Computed values

tetragonal barium manganese germanide BaMnGe in P4/nmm, at 4 GPa / SevenNet-l3i5 (machine-learned potential) (remark: doubtful: it relaxed to a cell whose proportions differ from the given one's by over 8%) / lowest zone-center optical phonon frequency (negative if imaginary) 70.55 1/cm
Cd2SiGeP4 in I-4 / B3PW91 / computed E_gap 2.5 eV
orthorhombic strontium tungstate in Cmc21 / PET-OMAD-S (machine-learned potential) / energy relative to the I41/a phase 63.18 meV atom⁻¹
cotunnite hafnium oxide in Pnma, -1.2% biaxial strain in the (001) plane / DFT (r2SCAN) / distance from Hf to its farthest first-shell neighbor 2.543 angstrom / εzz (z normal to the (001) plane) 0.998 %
cubic sodium silver zirconium selenide NaAg3ZrSe4 in P-43m, -2% biaxial strain in the (111) plane / DFT (PBEsol) / computed minimum vertical band gap 1.473 eV
monoclinic LaBrClI in Pm, +2.25% shear strain between [100] and [010] / DFT (PBEsol) / lowest zone-center optical phonon frequency (negative if imaginary) 62.47 1/cm
TiTaGaC in P-3m1, -1.5% biaxial strain in the (0001) plane / DFT (r2SCAN) / εzz (z normal to the (0001) plane) 1.006 %
trigonal tantalum titanium vanadium carbide Ta3TiV2C6 in P3m1 / DFT (PBEsol) / computed E_gap 0.0 eV
monoclinic Mg-Ag-Zn-Hg compound Mg2AgZn2Hg in C2/m, +2.25% biaxial strain in the (001) plane / DFT (PBEsol) (remark: doubtful) / strain energy 8.616 meV atom⁻¹
monoclinic Ba2Rh2Si3Ge3 in C2, -2.25% uniaxial strain along [001], other dimensions held / rSCAN / density of states N(E) averaged over approximately EF ± 0.2 eV 0.399 states/eV per atom
orthorhombic dititanium nitride in Cmcm / vdW-DF-cx (remark: doubtful: it includes the strain energy of another functional's geometry) / E_f -1.6 eV atom⁻¹; vs experiment: Ti2N (P42/mnm): formation enthalpy -397.4 kJ/mol (handbook value quoted as experimental)
monoclinic cesium nitrite in C2 / DFT (PBEsol) / lowest zone-center optical phonon frequency (negative if imaginary) 61.07 1/cm / mean clamped-ion dielectric constant 2.229 / n∞ (orientational average) 1.493
rhombohedral palladium sulfide Pd3S2 in R32 / DFT (r2SCAN) / volume per atom 17 Å3/atom
TiWNiAl in F-43m / optPBE-vdW / lowest zone-center optical phonon frequency (negative if imaginary) 153.7 1/cm
rhombohedral GST124 in R3m, +3% uniaxial strain along [11-20], other dimensions held / rVV10 / computed E_gap 0.2 eV
orthorhombic Sc-Mg compound Sc2Mg in Cmcm / DFT (PBEsol) / lowest zone-center optical phonon frequency (negative if imaginary) 90.20 1/cm
tetragonal Ag-Pt-Pd compound AgPtPd2 in P4/mmm, on the lattice of MgPtPd2 / HSE03 (remark: doubtful) / density of states N(E) averaged over approximately EF ± 0.2 eV 0.730 states/eV per atom / average vF 3.892 10⁵ m/s
orthorhombic Nb3CN2 in Amm2 / DFT (LDA) / volume per atom 11 Å3/atom
cubic Ca6GeO8 in Fm-3m / DFT (r2SCAN) / hole effective mass (harmonic mean over directions) 1.480 m0
monoclinic VMoSi2Ge2 in Cm / DFT (r2SCAN) / volume per atom 14 Å3/atom
monoclinic CaGeP2O8 in C2/m / revTPSS / computed E_gap 4.6 eV
cubic Ca-La-Au-Ga compound CaLaAuGa in F-43m / HSEsol / density of states N(E) averaged over approximately EF ± 0.2 eV 0.509 states/eV per atom / average vF 5.885 10⁵ m/s / Hill-averaged shear modulus GH 24.89 GPa / Young's modulus E in the Hill approximation 65.55 GPa / elastic stiffness constant C11 79.83 GPa / elastic stiffness constant C12 49.65 GPa
orthorhombic Au-Cu-Ga compound Au4CuGa in Cmmm / DFT (PBEsol) / longitudinal acoustic velocity (polycrystalline average) 3.404 km s⁻¹ / polycrystalline shear wave velocity 1.168 km s⁻¹ / elastic Debye temperature θD 157.8 K
tetragonal In4GaAs4Sb in I-4m2 / PET-OMAD-S (machine-learned potential) / lowest zone-center optical phonon frequency (negative if imaginary) 35.52 1/cm
orthorhombic Nb3VCN2 in Immm / HSE03 / computed E_gap 0.0 eV
Cd6Be2Se5Te3 in P3m1 / DFT (r2SCAN) / ρ_calc 5.424 g/cm^3 / average nearest-neighbor distance ⟨dNN⟩ 2.544 angstrom / unit-cell parameter a 4.272 angstrom / c 28.47 angstrom / average nearest-neighbor distance at the 4-coordinate Be site 2.475 angstrom
Hf3TiZn4 in Im-3m / DFT (PBEsol) / computed E_gap 0.0 eV
orthorhombic Mg4S2SeTe in Amm2 / PET-OMat-S+D3(BJ) (machine-learned potential) / volume per atom 26 Å3/atom
In3Al2PSb4 in R3m, +2% biaxial strain in the (0001) plane / GAM (remark: without LO-TO splitting) / highest Γ-point phonon frequency 403 1/cm
cubic La-Sr-Mg compound LaSrMg4 in F-43m / DFT (PBEsol) / E_f -0.1 eV atom⁻¹
hexagonal dihafnium sulfide in P63/mmc, +1.5% biaxial strain in the (0001) plane, other dimensions held / DFT (PBEsol) / density of states N(E) averaged over approximately EF ± 0.2 eV 0.424 states/eV per atom / strain energy 7.614 meV atom⁻¹ / mean biaxial stress (tension positive) 4.274 GPa
orthorhombic palladium monosilicide / PET-OMat-S (machine-learned potential) / volume per atom 15 Å3/atom; vs experiment: volume 14.65 Å³/atom (diffraction)